crystal & symmetry & case & experiment & functional & calculated VBM–CBM gap [eV] \\
\hline
hexagonal BiSrLi & P6₃/mmc, #194 & - & - & PBEsol & 0.45 \\
rhombohedral AlPd & R3̄m, #166 & - & - & HSE12 & 0.00 \\
half-Heusler PtTiGe & - & uniaxial strain ∥ [111]: +2% & - & HSE06 & 1.55 \\
tetragonal BiZrLi & P4/nmm, #129 & keeping the ScZrBi lattice & - & r²SCAN & 0.00 \\
BaMgSbH & P3m1 & - & - & DD-r²SCANH & 2.64 \\
zincblende beryllium monosulfide & F4̄3m, #216 & external pressure of 1.5 GPa & BeS (F-43m) at ambient pressure: band gap = 5.5 eV & PBEsol+D3(BJ) & 3.85 \\
orthorhombic carborundum (SiC) & Imm2, #44 & external pressure of 5 GPa & SiC (4H polytype, P63mc) at ambient pressure: band gap = 3.26 eV & GLLB-SC & 1.09 \\
trigonal ordered W₀.₂₅Mo₀.₇₅S₀.₂₅Se₁.₇₅ & P3m1, #156 & external pressure of 6 GPa & - & GW (G0W0@r²SCAN) & 0.76 \\
orthorhombic RuNb₂TiN₂ & Imm2, #44 & keeping the TiMo₂RuN₂ lattice & - & HISS & 0.00 \\
cubic Zn₇W & Fm3̄m, #225 & - & - & HSE06 & 0.00 \\
monoclinic ordered BaGa₁.₅Al₀.₅ & Cm, #8 & - & - & r²SCAN & 0.00 \\
rhombohedral ordered Cd₀.₂Hg₀.₈S₀.₈Se₀.₂ & R3m, #160 & - & - & HSE06 & 0.55 \\